- ordered In0.25Ga0.75N (#115): GW (G0W0 from PBE) calculated band gap 1.61 eV [experimental value: In0.25Ga0.75N (alloy, wurtzite, P63mc): band gap 2.71 eV (film, spectroscopic ellipsometry)]
- barium strontium titanium oxide (BaSrTi2O6) (#8), +4.5% shear deformation between [100] and [010]: HSE03 calculated band gap 3.15 eV [experimental value: Ba0.5Sr0.5TiO3 (alloy, Pm-3m): optical gap 3.05 eV (film, spin-coated at 5500 rpm on Si(100), annealed 850 C, reflectance Tauc plot)]
- IrCu2Al intermetallic (#160), under 7.5 GPa pressure: r2SCAN change in volume -3.444 %
- lithium magnesium chloride (Li6MgCl8) (#225): PBE+D3 (remark: doubtful: it includes the strain energy of another functional's geometry) formation energy -1.98 eV/atom
- ruthenium nickel silicide (RuNi2Si) (#225): PBE volume 11.9 Å³/atom
- C1 Si1 (#25), biaxially strained by -1.2% in the (010) plane: SevenNet-0 (machine-learned potential) volume 10.6 Å³/atom [experimental value: unstrained C1 Si1 (R3m): volume 10.33 Å³/atom (diffraction)]
- Ba2RuTaO6 (P4/mmm): PW91 magnetic moment 0.10 μB/atom
- magnesium tin oxide (MgSn2O3) (#36): HSE06@PBE calculated smallest direct gap 3.169 eV